As measured, unstrained ZnSe (cubic, F-43m) has a band gap of 2.67 eV (300 K).
Task: estimate the HSE06@PBE result for zinc-blende ZnSe (space group F-43m, #216) (+2% equibiaxial strain in (001)).
Answer: calculated electronic band gap 2.19 eV

In the lab, O3 Si1 Zn1 (C2/c) shows a volume of 11.05 Å³/atom (diffraction).
Q: What does PBE give for O3 Si1 Zn1 (space group Ibam, #72)?
A: The mean atomic volume is 14.4 Å³/atom.

Measurements on CuGaO2 (rhombohedral delafossite, R-3m) find a highest zone-centre phonon of 729 cm⁻¹ (Raman spectroscopy).
Task: estimate the PET-OMat-S (machine-learned potential) result for 2H-CuGaO2 (space group P63/mmc) (remark: without LO-TO splitting).
Answer: highest-frequency Γ mode without LO–TO splitting 715 1/cm

Task: estimate the PET-OMat-S (machine-learned potential) result for Mg3Li2Au (space group P-3m1) (+0.75% biaxial strain in the (10-10) plane).
Answer: total energy per atom referenced to zero strain 0.503 meV per atom and half-trace of the in-plane stress tensor (compression negative) 0.593 GPa

Task: estimate the PBE result for monoclinic HfO₂ (space group P2₁/c, #14).
Answer: average electron effective mass 1.44 m_0

Q: What does PBE give for an atomically thin sheet of Hf4 S5 Se1 Te2 (remark: doubtful)?
A: The density of states within about 0.2 eV of the Fermi energy is 0.074 states/eV per atom.

Task: estimate the PBEsol result for Hf1 Mg2 O4 (space group Imma, #74).
Answer: ρ 5.880 g/cc, average nearest-neighbor distance 2.033 Å, lattice parameter a 6.047 Å and c-axis length 8.676 Å

Q: What does PET-OMAD-S+D3(BJ) (machine-learned potential) give for Sb2SeTe2 (space group R3m)?
A: The formation energy from the elements is -0.15 eV/atom.

Task: estimate the PBEsol result for FeCo2Si (space group Fm-3m) (remark: doubtful).
Answer: density of states within about 0.2 eV of the Fermi energy 0.858 states/eV per atom and spin polarisation near the Fermi level -56.21 %

Q: What does MACE-MPA-0+D3(BJ) (machine-learned potential) give for PbBi2TiO6 (space group R3)?
A: The single-crystal elastic constant C44 is 20.99 GPa, the Poisson's ratio (Hill) is 0.412, the speed of sound (longitudinal, polycrystalline) is 3.405 km s⁻¹, the polycrystalline shear wave velocity is 1.314 km s⁻¹ and the Debye temperature from elastic wave velocities is 179.4 K.

Q: What does PBE give for β-TaNO (-3.6% strain applied along the [001] axis)?
A: The average electron effective mass is 0.88 m_0.

Q: What does HSE06 give for Li2CoTiO4 (space group P-1)?
A: The largest on-site spin moment is 2.560 μB.

Task: estimate the r2SCAN result for Pt3Al (space group Pm-3m).
Answer: mean atomic volume 14.7 Å³/atom

Task: estimate the PBE result for F1 H1 Zr2 (space group P-4m2, #115) (pressure: 6 GPa) (remark: doubtful).
Answer: c-axis length 5.438 Å

Q: What does PBEsol give for O2 Zr1 (space group P4₂/nmc, #137) (-3% strain applied along the [001] axis)?
A: The mean transverse strain ε_trans is 0.360 %.

Task: estimate the MACE-MPA-0 (machine-learned potential) result for L12 Ni₃Ge (space group Pm-3m, #221).
Answer: speed of sound (longitudinal, polycrystalline) 5.771 km s⁻¹, polycrystalline shear wave velocity 3.050 km s⁻¹ and Debye temperature from elastic wave velocities 450.6 K

When AlP (F-43m) is measured, the smallest direct gap is 3.6 eV (cubic, 4.2 K, at Γ point).
Task: estimate the GW (G₀W₀@PBE) result for zinc-blende AlP.
Answer: calculated minimum direct band gap 3.935 eV

Task: estimate the RPBE result for Si5 Sn1 (space group P3m1, #156).
Answer: mean atomic volume 23.2 Å³/atom

Q: What does PBEsol give for Br3 Cs1 Ge1 I3 Rb1 (space group C2, #5) (at the lattice parameters of CsRbSnBr₃I₃) (remark: doubtful: the gap is so narrow that the bands may be inverted)?
A: The average electron effective mass is 0.44 m_0.

Q: What does LDA give for Ca1 S1 Se1 Zn1 (space group P3m1, #156) (remark: without LO-TO splitting)?
A: The highest-frequency Γ mode without LO–TO splitting is 356 1/cm.

Experimentally, unstrained CdTe (F-43m) has a band gap of 1.45 eV (298 K).
Task: estimate the LDA result for sphalerite-type CdTe (+1% equibiaxial strain in (111)).
Answer: calculated minimum direct band gap 0.432 eV

Task: estimate the PBE result for Ge1 Ni6 Si1 (space group P4/mmm, #123) (-1% strain applied along the [001] axis).
Answer: total energy per atom referenced to zero strain 0.627 meV per atom and uniaxial tensile stress (negative in compression) -1.848 GPa

Q: What does PBE give for C2 Pb1 Si1 (space group R3m, #160) (-3% equibiaxial strain in (0001))?
A: The total energy per atom referenced to zero strain is 27.92 meV per atom, the half-trace of the in-plane stress tensor (compression negative) is -10.90 GPa and the hole effective mass m_h* harmonically averaged over directions is 0.393 m_0.

Task: estimate the LDA result for As1 Bi1 In2 (space group P-4m2, #115).
Answer: lowest zone-center optical phonon frequency (negative if imaginary) 25.49 1/cm

Task: estimate the PBEsol result for Cd1 O7 Ta2 Zn1 (space group Imma, #74).
Answer: average electron effective mass 0.30 m_0

Task: estimate the PBEsol result for GaAl5P3As3 (space group P3m1).
Answer: hole effective mass m_h* harmonically averaged over directions 0.278 m_0, shear modulus (VRH average) 41.74 GPa, polycrystalline Young's modulus (Hill) 106.4 GPa, single-crystal elastic constant C11 140.7 GPa and single-crystal elastic constant C12 54.68 GPa

Q: What does PBEsol give for C2 Si1 Ti1 (space group P3m1, #156) (at the lattice parameters of ZrSiC₂)?
A: The lowest zone-center optical phonon frequency (negative if imaginary) is 103.4 1/cm.

Task: estimate the r2SCAN+D3(BJ) result for S3 Zr1 (space group P2₁/m, #11) (-2% equibiaxial strain in (001)).
Answer: total energy per atom referenced to zero strain 8.159 meV per atom and half-trace of the in-plane stress tensor (compression negative) -3.244 GPa

Experiment gives SrRuO3 (perovskite) at ambient pressure a saturation moment per atom of 0.32 μB (approximate, ground state).
Q: What does r2SCAN give for cubic perovskite SrRuO₃ (pressure: 2.5 GPa)?
A: The net spin moment is 0.42 μB/atom.

Q: What does MACE-MPA-0 (machine-learned potential) give for C1 O4 Si1 (space group F-43m, #216)?
A: The speed of sound (longitudinal, polycrystalline) is 11.40 km s⁻¹, the polycrystalline shear wave velocity is 5.748 km s⁻¹ and the Debye temperature from elastic wave velocities is 806.5 K.

Task: estimate the PBE result for C4 Ge4 Si5 Zr3 (space group Pm, #6).
Answer: density of states within about 0.4 eV of the Fermi energy 0.309 states/eV per atom

Task: estimate the HSE06 result for an atomically thin sheet of B1 N1 (biaxially strained in plane by +1.6%).
Answer: E_vac − E_VBM 6.62 eV